DFT results

RuP4 (C2221) was studied in r²SCAN, where its volume per atom equals 15.5 A^3/atom. Experiment gives RuP4 (P-1) a volume of 15.44 Å³/atom (diffraction).
Within Meep, on r²SCAN, the zirconium nickel germanide ZrNi4Ge2 (P42/mnm) is found to have a 365 nm extinction ratio as a wire-grid polarizer of 23.0 dB and a transmittance of the wire-grid polariser at a wavelength of 365 nm of 65 %.
CuGePS (Pca21) was studied in HSE06, where its theoretical bandgap energy equals 1.26 eV.
Within r²SCAN, RuZnLaSrO6 (Pc) is found to have a largest atomic magnetic moment of 1.55 μB, a magnetization of 0.00 T and an energetic preference for ferromagnetism over the lowest-lying alternative ordering of -17 meV per magnetic atom.
Within r²SCAN, intermetallic Sc2Ni4Ga3(10-14) (R-3m) is found to have a surface energy σ of 1.54 J/m2.
wolframite-type WMnO4 was studied in r²SCAN+U, where its D_calc equals 7.22 g/cm^3 and its energy relative to competing phases equals -96 meV atom⁻¹. In experiments on WMnO4 (P2/c), the density is 7.12 g/cm³ (huebnerite).
the copper magnesium aluminum selenide CuMg2AlSe4 (Pmn21) was studied in r²SCAN, where its rigidity modulus equals 21 GPa and its E-modulus equals 57 GPa.
the barium lanthanum manganese sulfide BaLa2MnS5 (I4/mcm) was studied in r²SCAN, where its D_calc equals 4.71 g/cm^3, its energy relative to competing phases equals -16 meV atom⁻¹ and its cohesive energy per atom equals 5.31 eV/atom.
FeNi2SbO6(11-23) (R3) was studied in r²SCAN+U (remark: may be polar), where its surface energy σ equals 1.47 J/m2.
Within BSE on r²SCAN, the strontium zinc platinum oxide Sr3ZnPtO6 (R-3c) is found to have a linear dichroism in O K-edge XAS of 0.95 Mb and an energy of the first O K-edge peak below the conduction band minimum (BSE) of 2.5 eV.
Within r²SCAN, the rubidium rhodium phosphide RbRhP (P4/nmm) is found to have a rigidity modulus of 12 GPa and an E-modulus of 31 GPa.
the yttrium zirconium boride YZrB4 (P6/mmm) was studied in r²SCAN, where its r2SCAN λ⟨ω²⟩ with spin-orbit correction where applied equals 805 meV² and its logarithmic moment ω_log of the Eliashberg spectral function at the r2SCAN level, after any spin-orbit correction equals 43.2 meV.
Within r²SCAN+U, CrLaSbO6 (Cc) (remark: without scattering by spins) is found to have an a-axis lattice thermal conductivity κ_lat at 300 K (r2SCAN+U, phonon BTE) of 4.91 W/(m·K), a lattice contribution to the thermal conductivity along b at 300 K (Peierls–Boltzmann equation, r2SCAN with a Hubbard U correction) of 4.63 W/(m·K), a κ_ph ∥ c (300 K, BTE, r2SCAN with Hubbard U) of 3.98 W/(m·K), a phonon thermal conductivity κ_ph in the direction where it is highest, from the Boltzmann equation with r2SCAN+U at 300 K of 4.91 W/(m·K) and a r2SCAN+U BTE mean phonon thermal conductivity at 300 K neglecting phonon-isotope scattering of 4.52 W/(m·K).
Within HSE06, Cu2AgSbS4 (I-4) is found to have a theoretical bandgap energy of 0.48 eV.
Within r²SCAN, the sodium lanthanum tantalum oxide NaLaTa2O7 (I-4m2) is found to have an enthalpy of formation of -3.18 eV/atom.
Within strained cells' stresses (r²SCAN+rVV10), BeCu2GeTe4 (I-4) is found to have a longitudinal modulus used as AMSET input of 101 GPa.
Within HSE06, with r²SCAN's spin-orbit correction, Rb2S2 (P-62m) is found to have a theoretical band gap energy E_g of the photodiode material of 2.65 eV.
Within HSE06, Mg2Ge2As3P (C2) is found to have a theoretical bandgap energy of 1.77 eV.
CrMn2SbO6 (R3) (temperature: 300, mass of: Mn, mass: 300.0) was studied in Boltzmann equation in r²SCAN, with Mn's mass set to 300 (remark: without scattering by spins), where its b-direction κ_ph at 300 K from the Peierls–Boltzmann equation at the r²SCAN level, with one element assigned a different atomic mass equals 7.53 W/(m·K) and its κ_ph ∥ c (300 K, phonon BTE, DFT-r2SCAN, modified mass for one element) equals 5.87 W/(m·K).
A (031) slab of lead niobium oxide PbNbO3 (Imma) was studied in r²SCAN, where its surface energy σ equals 0.62 J/m2.
Within r²SCAN, Cu3Au-type Cu3Pd is found to have a volume per atom of 12.4 A^3/atom. In experiments on it, the volume is 12.56 Å³/atom (diffraction).
Within r²SCAN+rVV10, intermetallic Hf2Sn (Pnma) is found to have a principal plasma energy ratio ħω_p,mid/ħω_p,max of 0.84, a planar-surface α_s of 45 %, a visible light transmission (VLT) at 10 nm film thickness of 21 %, a localized surface plasmon resonance quality factor −ε_1/ε_2 at 633 nm of 0.00, an optical reflectance for 633 nm light of 53 % and a polarization-dependent reflectance difference (633 nm) of 7 points.
Al2MgSiN4 (I-42m) was studied in r²SCAN, where its lattice contribution to the thermal conductivity along a at 300 K (Boltzmann transport, r2SCAN functional) equals 125.68 W/(m·K), its κ_lat,b (300 K, BTE, r2SCAN) equals 125.68 W/(m·K), its κ_L along c at 300 K (r2SCAN-BTE) equals 118.84 W/(m·K), its thermal-conductivity-weighted median phonon mean free path at 300 K from r2SCAN BTE calculations equals 169.1 nm, its isotropic average of the lattice thermal conductivity tensor at 300 K without isotopic disorder (phonon Boltzmann equation, r2SCAN meta-GGA) equals 131.51 W/(m·K) and its 4ph scattering rate Γ_4ph normalised by the total rate for heat-carrying modes at 300 K (BTE with r2SCAN force constants) equals 2.0 %.
Within r²SCAN, intermetallic SrPdTl2 (Cmcm) is found to have a magnetization M of 0.00 Bohr magnetons per atom.